First-principles data

Li3B5O8(OH)2 (P41212) by r²SCAN -> mean atomic volume 8.4 Å^3/atom [experiment: volume 8.54 Å³/atom (diffraction)]
tetragonal Ca$_2$Cl$_2$F$_5$Rb$_3$ (I4/mmm, #139) by r²SCAN -> calcium electric field gradient (V$_{zz}$) 0.99 ×10²¹ V/m², EFG asymmetry parameter η at the Ca site 0.00, abs(C$_Q$) for Ca 0.976 MHz, highest zero-field quadrupole resonance frequency of the Ca nuclei 0.209 MHz, chlorine electric field gradient (V$_{zz}$) 1.70 ×10²¹ V/m², EFG asymmetry parameter η at the Cl site 0.00
monoclinic Au$_8$In$_2$Mg (C2/m, #12) by r²SCAN -> plasma frequency 6.42 eV, Fermi velocity v$_F$ (rms) 10.9 ×10⁵ m/s, ρλ 13.5 ×10⁻¹⁶ Ω m², lowest Drude plasma frequency 5.70 eV, maximum plasma frequency 7.01 eV, resistivity scaling figure of merit ρλ for the best axis 11.4 ×10⁻¹⁶ Ω m²
orthorhombic CuF$_6$Sr$_2$ (Cmce, #64) by HSE -> calculated energy band gap 5.54 eV